ScCl3 (R-3): theory against experiment

Cohesive energy: calculated: DFT (r2SCAN) 4.4 eV/atom; AFQMC, on the r²SCAN+rVV10 structure 4.44 eV/atom; diffusion Monte Carlo, on the r²SCAN+rVV10 structure 4.37 eV/atom; r²SCAN+rVV10 4.55 eV/atom; RPA, on the r²SCAN+rVV10 structure 4.25 eV/atom | expt.: 4.45 eV per atom (heats of formation)
Density: calculated: rev-vdW-DF2 2.45 g/cm³; rVV10 2.447 g/cm³; PBE+D3(BJ) 2.437 g/cm³; r²SCAN+D4 2.41 g/cm³; r²SCAN+D3(BJ) 2.46 g/cm³; r²SCAN+rVV10 2.46 g/cm³; optB86b-vdW 2.47 g/cm³; DFT (r2SCAN) 2.28 g/cm³ | expt.: 2.4 g/cm³ (298 K); 2.39 g/cm³ (rhombohedral, 298 K, X-ray density); 2.38 g/cm³; 2.42 g/cm³ (rhombohedral, 298 K, X-ray density)
Lattice constant a: calculated: r²SCANh 6.412 Å; revPBE+D3 6.321 Å; DFT (PBEsol) 6.36 Å; DFT (r2SCAN) 6.414 Å; DFT (PBE) 6.488 Å; BEEF-vdW 6.491 Å; vdW-DF-cx 6.342 Å; RPBE 6.617 Å; rVV10 6.38 Å; DFT-LDA 6.222 Å; PBE0 6.453 Å; MS2 6.429 Å; hybrid DFT (HSE06) 6.457 Å; r²SCAN+D3 6.355 Å | expt.: 6.384 Å (BiI3 type); 6.38 Å (α-TiCl3 type, X-ray diffraction); 6.39 Å (DO5); 6.378 Å (293 K, diffraction)
Volume: calculated: HSE06+D3 25.08 Å³/atom; hybrid DFT (HSE06) 30.52 Å³/atom; PET-OMATPES (a learned potential that was trained on r²SCAN), at its own relaxed structure and not DFT's 27.59 Å³/atom; MS2 28.14 Å³/atom; rVV10 25.67 Å³/atom; PET-OMat-S+D3(BJ) (machine-learned potential) 25.76 Å³/atom; DFT (r2SCAN) 27.24 Å³/atom; optB88-vdW 25.59 Å³/atom; MACE-MPA-0 (a learned potential that was trained on PBE), at its own relaxed structure and not DFT's 30.01 Å³/atom; optB86b-vdW 25.48 Å³/atom; PET-MAD-S 1.6+D3(BJ) (machine-learned potential) 25.81 Å³/atom; PBE0 30.49 Å³/atom; DFT-LDA 23.37 Å³/atom; HSEsol 27.76 Å³/atom | expt.: 26.11 Å³/atom (293 K, diffraction)
Lattice constant c: calculated: DFT (PBEsol) 18.85 Å; LAK 17.57 Å; vdW-DF2 17.91 Å; optB88-vdW 17.55 Å; hybrid DFT (HSE06) 20.28 Å; PBE+D3 17.71 Å; PBE0 20.29 Å; RPBE 21.77 Å; BEEF-vdW 18.53 Å; MS2 18.87 Å; DFT-LDA 17.03 Å; DFT (r2SCAN) 18.35 Å; r²SCAN+D3 17.66 Å; DFT (PBE) 20.39 Å | expt.: 17.82 Å (DO5)
Formation energy: calculated: PET-MAD (a learned potential that was trained on r²SCAN), at its own relaxed structure and not DFT's -2.454 eV/atom; hybrid DFT (HSE06) -2.335 eV/atom; PET-OMat (a learned potential that was trained on PBE), at its own relaxed structure and not DFT's -2.119 eV/atom; LAK -2.517 eV/atom; BEEF-vdW, with its ensemble's spread -2.291 eV/atom; PBE+D3(BJ) -2.243 eV/atom; BEEF-vdW -2.291 eV/atom; DFT (PBE) -2.18 eV/atom; rVV10 -2.352 eV/atom; DFT (PBEsol) -2.207 eV/atom; PBE0 -2.34 eV/atom; DFT (r2SCAN) -2.443 eV/atom; DFT-LDA -2.422 eV/atom; rev-vdW-DF2 -2.323 eV/atom | expt.: -925.1 kJ/mol, or -2.397 eV/atom (formation enthalpy, 298 K); -900.8 kJ/mol, or -2.334 eV/atom (formation enthalpy); -225.44 kcal/mol, or -2.444 eV/atom (formation enthalpy, 298 K, solution calorimetry)